Computed values

Compound  Symmetry  Case  Method  Remark  Result  lab value
Mo₂S₈TaTi  P-6m2  under uniaxial strain of +0.8% in the [1-100] direction  r²SCAN+D3(BJ)  -  avg. transverse strain ε_T -0.168 %  -
Al₂CLa₂Mn₂  C2/m  -  MACE-MPA-0 (machine-learned potential)  -  compression modulus 58 GPa  -
CdN3  P21/c  -  HSE03  -  calculated lowest direct band-gap energy E_dir 2.195 eV  -
BaCd₂Cs₂Te₄  C2/m  -  SevenNet-0 (machine-learned potential)  -  compression modulus 14 GPa  -
Al₅AsP₂Sb₂  R3m  R3m-ordered, unlike-pair fraction 43%  PBEsol  -  E − E(R3m order, 29% unlike pairs) 1.411 meV per atom  -
Nb₆Re  R-3  -  PET-OMAD-S (machine-learned potential)  -  mean atomic volume 17.0 Å3/atom  -
AlB2-type B₂Zr  -  under uniaxial strain of -2% in the [1-100] direction  PBEsol  -  mean atomic volume 9.9 Å3/atom  unstrained B2Zr (P6/mmm): volume = 10.18 Å³/atom (diffraction)
BiTeU  P4/nmm  biaxial ε_∥ = +2%, (001) plane  PBEsol  -  net magnetic moment μ 0.89 μB per atom  unstrained BiTeU (P4/nmm): saturation moment per atom = 0.7333 μB (single crystal, along c, 2 K, VSM magnetisation against field)
IrMo₂O₈W  P2/m  -  PET-MAD-S 1.6 (machine-learned potential)  without LO-TO splitting  ω_max(Γ) 738 cm-1  -
Pb₄S₅Sn  R-3m  -  r2SCAN  -  heat of formation -0.62 eV per atom  -
As₂CoRh  Pmn2₁  -  PET-OMat-S (machine-learned potential)  -  G_VRH 60.08 GPa; Hill Young's modulus E_H 158.8 GPa; total-energy difference E − E_P21/m 27.41 meV per atom; Poisson's ratio (Hill) 0.322; polycrystalline P-wave velocity 5.116 km/s; aggregate shear-wave velocity V_S 2.624 km/s  -
Cd₅Hg₃S₈  P3m1  biaxial ε_∥ = -1.6%, (11-20) plane  HSE06  -  calculated energy band gap 1.23 eV  -
Pt3Au3NiSn  Amm2  -  r2SCAN  -  mean atomic volume 16.3 Å3/atom  -
CuNi₂Ru₃  P4mm  biaxial ε_∥ = -2.25%, (001) plane  PET-OMAD-S (machine-learned potential)  -  mean atomic volume 12.0 Å3/atom  -
CoFePt₂  P4/mmm  -  r2SCAN  -  heat of formation -0.24 eV per atom  -
BePRb  P6₃/mmc  -  HSE06  -  heat of formation -0.42 eV per atom  -
RhAg6  I4/mmm  -  PET-OMat-S (machine-learned potential)  without LO-TO splitting  ω_max(Γ) 185 cm-1  -
Al₂Mo₂Ti  P4/mbm  -  r2SCAN  -  heat of formation -0.28 eV per atom  -
Pd₂Si₂TiZr  R3m  under biaxial strain of +2.4% in the (11-20) plane, other dimensions fixed  AM05  -  direction-averaged hole mass m_h (harmonic mean) 0.740 mₑ  -
ilmenite-type GeO₃Zn  -  biaxial ε_∥ = -0.75%, (11-20) plane  r2SCAN  -  calculated energy band gap 3.17 eV  -
2H-CrCuO₂  -  ++−− spin pattern  HLE17  -  highest spin magnetic moment among all atomic sites 3.040 μB  CrCuO2 (R-3m): ordered moment = 2.8 μB (single crystal, for Cr, 5 K, neutron diffraction)
AlAs₄In₆N₃  R3m  -  mBEEF  -  heat of formation 0.21 eV per atom  -
Mg₄SeTe₄Zn  R3m  -  mBEEF  doubtful: it includes the strain energy of another functional's geometry  heat of formation -0.99 eV per atom  -
RaCrS2  P4/nmm  +1.5% biaxial strain in the (001) plane  HSE06  -  highest spin magnetic moment among all atomic sites 3.450 μB  -